Simulation summary

Calculations on CaScGaSiO6 in P21/c with DFT (r2SCAN) yield a magnetic moment of 0.00 μB/atom.
With DFT (r2SCAN), we obtain for AuCaSb in P63/mmc a magnetic moment of 0.00 μB/atom.
With DFT (r2SCAN), we obtain for CsB4O6 in R-3c a formation energy of -2.44 eV/atom.
With DFT (r2SCAN), we obtain for Sc6K2Se6S3 in P2/m a formation energy of -1.97 eV/atom.
Experiment gives ScVO4 (I41/amd) a volume of 11.72 Å³/atom (diffraction). Calculations on zircon-type scandium vanadate in I41/amd with hybrid DFT (HSE06) yield a volume of 11.7 Å³/atom.
With hybrid DFT (HSE06), we obtain for SrBa3O4 in Pm-3m a theoretical least direct gap of 3.45 eV, a theoretical band gap with spin-orbit coupling of 3.34 eV, a density of 5.78 g/cm³ and an energy above competing phases of 34 meV/atom.
With DFT (r2SCAN), we obtain for the (301) surface of Cd2Nb2O7 in I-42d a surface energy of 1.17 J/m2.
Calculations on a (010)-oriented Mg5N2Te2 surface in Pbam with r2SCAN+rVV10 yield a surface energy of 0.72 J/m2.
Calculations on the (01-14) surface of Pd3Ag3Zn2Al4 in P-3m1 with DFT (r2SCAN) yield a surface energy of 1.10 J/m2.
Calculations on HgPt4La in Cmmm with DFT (r2SCAN) yield a shear modulus of 51 GPa and a Young's modulus of 137 GPa.
With r2SCAN+U, we obtain for K2VO(P2O7) in P212121 (remark: the magnetic order is undecided) a magnetic moment of 0.08 μB/atom.
With PBEsol against the same mixture relaxed again, we obtain for K2Ba5F12 in R-3m (compare: mixture) an energy in PBEsol above the mixture of its competing phases of 23 meV per atom.
With r2SCAN, of the electrons alone, at long wavelengths, we obtain for DyNbO4 (dysprosium niobate) in I41/a a birefringence of 0.068 and a refractive index of 2.110.
With DFT (r2SCAN), we obtain for BePd2Li2 in Pm a volume of 12.7 Å³/atom.
With r2SCAN+rVV10, we obtain for Sc3Sb2Te in Immm an elongation of the equilibrium shape of 1.01, a flatness of the equilibrium shape of 1, a share of the equilibrium shape on its main form of face of 62 %, a mean surface energy of the equilibrium shape of 0.69 J/m², a formation energy of a 5 nm particle of -1.066 eV per atom and a sphericity of the equilibrium shape of 0.82.
With HSEsol, we obtain for Be5O4Te in P-421m a theoretical band gap of 2.13 eV.